First-principles data

With DFT-LDA, we obtain for tetragonal NbVRu₂(110) (P4/mmm) (8.2 Å film) a calculated band-gap energy of 0.0 eV.

With HSE12s, we obtain for the (100) surface of TaNb10 (C2/m) (16.2 Å film) a calculated band-gap energy of 0.0 eV.

Calculations on tetragonal Sr₂CoPtO₆(100) (I4/m) (10.5 Å film) with HISS yield a highest spin moment of any atom of 2.637 μ_B.

With GGA-PBEsol, we obtain for rhombohedral Nb₆Mn₇ (R-3m) a volume of 14 Å^3/atom.

With r2SCAN+rVV10, we obtain for Fe substituting for Mn in RbK2Mn2F7 (I4/mmm) (1 in 4) (remark: not the ground state) a substitutional energy of 1.6 eV.

Calculations on monoclinic In₆GaAsP₂Sb₄ (Cm) with GGA-PBEsol yield a mixing energy relative to In₆GaAs₃Sb₄ and In₆GaP₃Sb₄ in the Cm structure of -1.978 meV per atom.

With r2SCAN+D3(BJ)-ATM, we obtain for a neutral Nb-on-Ga antisite (NbGa) in tetragonal Nb₂MoGa₂ (P4/mbm) (30-atom cell) an average DOS within approximately ±0.4 eV of the Fermi level of 0.475 states/eV per atom.

Calculations on tetragonal TiPd₂Sn(100) (I4/mmm) (8.5 Å film) with r²SCAN yield a calculated band-gap energy of 0.0 eV.

With AM05, we obtain for tetragonal LaAg₂Al₂ (I4/mmm) an average DOS within approximately ±0.4 eV of the Fermi level of 0.629 states/eV per atom.

Calculations on a neutral N vacancy (VN) (next to 2 Hf and 4 Ti) in tetragonal HfTi₃C₂N₂ (P4/mmm) (32-atom cell) with r²SCAN yield an avg. 1NN radial relaxation around the defect (+ outward, − inward) of 0.089 Å and a largest atomic shift in the host crystal of 0.110 Å.

With EAM (force field), we obtain for B2 PdCu a volume of 14 Å^3/atom. In experiments on PdCu (Pm-3m), the volume is 13.34 Å³/atom (diffraction).

With optB86b-vdW, we obtain for tetragonal V₂TiGa₂ (P4/mbm) an average DOS within approximately ±0.4 eV of the Fermi level of 0.879 states/eV per atom.

Calculations on orthorhombic Co₅Ga₆ (Immm) with MACE-MPA-0 (machine-learned potential) (remark: without LO-TO splitting) yield a highest-frequency Γ mode without LO–TO splitting of 251 cm-1.

With r²SCAN, we obtain for orthorhombic W₇Ag(010) (Cmmm) (8.9 Å film) an average DOS within approximately ±0.2 eV of the Fermi level of 0.692 states/eV per atom.

Calculations on monoclinic Co₂Pd₂Ni₅(100) (C2/m) (20.5 Å film) with r²SCAN yield a workfunction of 4.4 eV.

With r2SCAN+rVV10, we obtain for a F dopant on an O site (FO) (site 2 of 2) in a sheet of CoSb₂O₃Br₂ (1 in 12) (remark: not the ground state) a cell spin magnetic moment of 11 μ_B and a highest spin moment of any atom of 2.518 μ_B.

Calculations on monoclinic RbHgF₂Br(010) (P2₁/m) (9.7 Å film) with GGA-PBEsol yield a VBM depth below vacuum of 6.3 eV.

With GGA-PBEsol, we obtain for NaSr4Ta3O12 (Im-3m) a Poisson's ratio (Hill) of 0.264, a longitudinal wave speed cL in a polycrystal of 5.993 km/s, an isotropic aggregate VS of 3.394 km/s and a ΘD (elastic) of 474.4 K.

Calculations on the (100) surface of Cu2SnTe3 (Imm2) (4.3 Å film) with HSE yield a calculated min. direct gap of 1.019 eV.

Calculations on a neutral O vacancy (VO) in rhombohedral Ca₃RhFeO₆ (R-3c) (44-atom cell) with r²SCAN yield a cell spin magnetic moment of 20 μ_B and a highest spin moment of any atom of 3.935 μ_B.

Calculations on the (010) surface of SiC (Amm2) (9.4 Å film) with GGA-PBEsol yield a workfunction of 4.5 eV. Experimentally, SiC (phase not stated) has a work function of 3.5 eV (apparent (Richardson) work function, thermionic emission).

Calculations on a Pt dopant on a Cd site (PtCd) in cubic cadmium selenide (F-43m) (1 in 16) with HSE (remark: doubtful: it includes the strain energy of another functional's geometry) yield a substitutional energy of 3.4 eV.

With r²SCAN, we obtain for a (101) film of Sr2YCu3O6 (about 11 Å thick (on the ordered crystal's own axes), with Zn for the outermost Cu) (remark: doubtful) a workfunction of 3.3 eV.

With rev-vdW-DF2, we obtain for Sb substituting for P in HgAsP (R3m) (1 in 16) (remark: doubtful: it includes the strain energy of another functional's geometry) a substitutional energy of 0.4 eV.